Sc4C3 (I-43d), F_C center, 1 of 12 replaced; HSE06 hybrid DFT (remark: doubtful: a missing or small moment may come from starting with too little spin, or none); calculated widest gap near the Fermi level 0.981 eV; net spin moment of the cell 0.250 μB; largest spin moment on one atom 0.020 μB
eulytite (Bi4Si3O12), Hg_Bi center, 1 of 8 replaced; r2SCAN+rVV10; calculated widest gap near the Fermi level 3.032 eV; calculated gap between filled and empty levels 0.000 eV [lab value: undoped Bi4Si3O12 (I-43d): optical gap 4.35 eV (single crystal, transmission cut-off wavelength)]